Calculated properties

rhombohedral CdGa4Sb4Se (space group R3m, #160) by DFT-r2SCAN => unit-cell parameter a 4.335 Å, unit cell dimension c 53.20 Å, calculated density 5.508 g/cm3, mean nearest-neighbour distance 2.616 Å
B3 aluminum phosphide, +1.5% biaxial strain in the (111) plane by DFT-HSE06 => calculated minimum direct energy gap 3.807 eV [experiment: unstrained AlP (zincblende, F-43m): smallest direct gap = 3.63 eV (at zone centre, extrapolated to 0 K)]
rhombohedral CdMg3SeTe3 (space group R3m, #160), at 2 GPa by DFT-HSE06 => calculated energy band gap 2.26 eV
rhombohedral FrRb2Ag3Sb2 (space group R-3m, #166) by MS2 => cell volume per atom 34.6 Å^3/atom
rhombohedral BaSe2O6 (space group R3, #146) by HSE06+D3(BJ) => elastic stiffness coefficient c11 20.36 GPa, elastic stiffness coefficient c12 12.43 GPa, elastic stiffness coefficient c13 -3.61 GPa, elastic stiffness coefficient c33 12.56 GPa, elastic stiffness coefficient c44 0.31 GPa, highest Γ-point phonon frequency of the simulation cell 942.0 1/cm
gamma-TiCu (space group P4/nmm), -2.4% biaxial strain in the (100) plane by DFT-r2SCAN (remark: without LO-TO splitting) => highest-frequency Γ mode without LO–TO splitting 322 1/cm
monoclinic Mg2Cd2HgSeTe4 (space group Cm, #8) by mBJ => calculated minimum direct energy gap 1.647 eV
CsCuO (space group Cmcm) by DFT-PBEsol => calculated minimum direct energy gap 1.117 eV
rhombohedral InGaAl3As5 (space group R3m, #160) by DFT-PBEsol => electron band mass 0.06 m_0
cubic ScZrW4 (space group F-43m, #216), -2.25% biaxial strain in the (111) plane, other dimensions held by DFT-HSE06 => density of states N(E) averaged over approximately E_F ± 0.2 eV 0.517 states/eV per atom, strain energy 29.90 meV per atom, mean in-plane normal stress in the tension-positive convention -12.39 GPa
trigonal CsRbLiInH6 (space group P3m1, #156), -0.8% biaxial strain in the (0001) plane by DFT-HSE06 => calculated energy band gap 2.63 eV
NbSe2 (space group R-3m) by r2SCAN+D3(BJ) (remark: doubtful) => unit cell dimension c 19.25 Å
Cs2Rb6Te3Se (space group Fmm2) by DFT-r2SCAN => formation energy -1.22 eV per atom
rhombohedral Pt2NiAl3 (space group R3m, #160), +0.5% biaxial strain in the (11-20) plane by DFT-HSE06 => calculated energy band gap 0.00 eV
rhombohedral LuGa2AlO6 (space group R-3, #148) by DFT-PBEsol => formation energy -2.52 eV per atom
monoclinic ZnSi (space group P2_1/m, #11) by DFT-HSE06 => calculated energy band gap 0.00 eV
hexagonal In2TeSe (space group P-6m2, #187) by PET-OMAD-S+D3(BJ) (machine-learned potential) => cell volume per atom 29.9 Å^3/atom
Y2ZnAl3 (space group P63/mmc) by DFT-PBEsol => bulk modulus B 80 GPa
monoclinic Mg2SnPb3As4 (space group Pm, #6) by AM05 (remark: doubtful: it includes the strain energy of another functional's geometry) => mixing energy relative to MgSn2As2 and MgPb2As2 in the R-3m structure 3.455 meV per atom
trigonal Li5Ga4 (space group P-3m1, #164) by SCAN+rVV10 (remark: doubtful: it includes the strain energy of another functional's geometry) => formation energy -0.41 eV per atom
orthorhombic VMoIrCu (space group Pmmm, #47) by DFT-PBEsol => resistivity ρ at 300 K 17.9 μΩ-cm
rhombohedral silver tantalate (AgTaO3) (space group R-3c, #167) by DFT-PBEsol => mean electronic dielectric constant ε_∞ 6.919, directionally averaged long-wavelength refractive index 2.630, birefringence Δn (n_e − n_o) 0.003
CuIrS2 (space group R-3m) by DFT-HSE06 => formation energy -0.49 eV per atom
rhombohedral In3Ga2P2Sb3 (space group R3m, #160) by B3PW91 (remark: doubtful: the run may have ended in a false, metastable or unconverged electronic or spin state) => calculated minimum direct energy gap 0.469 eV
orthorhombic Li2Ga (space group Cmcm, #63), +1% uniaxial strain along [010] by DFT-HSE06 => lowest zone-centre optic mode frequency (negative when imaginary) 79.75 1/cm
rhombohedral In5P3As2 (space group R3m, #160) by DFT-PBEsol => cell volume per atom 26.5 Å^3/atom
monoclinic RbK2InCl4 (space group P2/m, #10), +1.5% biaxial strain in the (001) plane by HSE06+BSE => lowest direct exciton binding energy 1.011 eV, spectral position of the lowest-energy bright exciton 3.384 eV, n at 589 nm including e–h interaction 1.988
Mg2CdZnS4 (space group R3m) by DFT-PBEsol => harmonic mean of the directional hole effective masses 1.173 m_0, Hill shear modulus 44.45 GPa, VRH-averaged elastic modulus E 113.4 GPa, elastic stiffness coefficient c11 140.5 GPa, elastic stiffness coefficient c12 59.10 GPa
tetragonal Cs5AgCl4 (space group I4/mmm, #139) by PBEsol+D3(BJ) => formation energy -1.62 eV per atom
tetragonal LaYIr2B2N2 (space group P4mm, #99) by DFT-PBEsol => density of states N(E) averaged over approximately E_F ± 0.2 eV 0.221 states/eV per atom, Hill shear modulus 90.65 GPa, VRH-averaged elastic modulus E 237.8 GPa, elastic stiffness coefficient c11 296.4 GPa, elastic stiffness coefficient c12 149.7 GPa, elastic stiffness coefficient c13 165.4 GPa
B3 beryllium selenide, -1.2% biaxial strain in the (111) plane by SevenNet-l3i5 (machine-learned potential) => cell volume per atom 17.1 Å^3/atom
AuCu I by DFT-r2SCAN => cell volume per atom 14.5 Å^3/atom [experiment: volume = 14.39 Å³/atom (diffraction)]